Simulation summary

SevenNet-l3i5 (machine-learned potential) gives V2Hf2Si3Ge (Pm, monoclinic) a bulk modulus B of 139 GPa.
SevenNet-l3i5 (machine-learned potential) predicts that NbTaLi2O6 (Pmm2, orthorhombic) has a bulk modulus B of 117 GPa.
PBE predicts that ordered GeS0.5Se0.5 (R-3m, rhombohedral) has a bulk modulus B of 61 GPa.
PET-OMAD-S (machine-learned potential) predicts that VW3Si8 (P2/m, monoclinic) has a bulk modulus B of 206 GPa.
PET-OMat-S (machine-learned potential) predicts that ordered Ge0.5Sn2.5N4 (I-4, tetragonal) has a bulk modulus B of 90 GPa.
SevenNet-l3i5 (machine-learned potential) gives CoFeNdGe2 (I-4m2, tetragonal) a bulk modulus B of 116 GPa.
SevenNet-0 (machine-learned potential) gives ScCu2InO4 (C2/m) a bulk modulus B of 128 GPa.
GFN1-xTB (tight binding) predicts that CSi2N4 (P2_1/m, monoclinic) has a bulk modulus B of 249 GPa.
PBE predicts that NaYF4 (R-3m) has a bulk modulus B of 50 GPa.
rigid-ion Morse (force field) predicts that MgCoO2 (R-3m) has a bulk modulus B of 164 GPa.
PBE predicts that rock-salt ZnO (Fm-3m) has a bulk modulus B of 163 GPa. As measured, ZnO (Fm-3m) has a bulk modulus of 202.5 GPa (powder, 300 K, high-pressure X-ray diffraction).
PBE predicts that Ni2TaSi (P4mm) has a bulk modulus B of 197 GPa.
MACE-MPA-0 (machine-learned potential) predicts that calcite-type aluminum orthoborate has a bulk modulus B of 216 GPa. Experiment gives AlBO3 (R-3c) a bulk modulus of 207.2 GPa (synchrotron powder XRD in a diamond anvil cell at room temperature).
GFN1-xTB (tight binding) predicts that ScGa5N6 (Cm, monoclinic) has a bulk modulus B of 103 GPa.
SevenNet-0 (machine-learned potential) gives Bi2InTl (P4/mmm, tetragonal) a bulk modulus B of 33 GPa.
PET-OMAD-S (machine-learned potential) gives ordered AlAs0.5P0.5 (F-43m, cubic) a bulk modulus B of 76 GPa.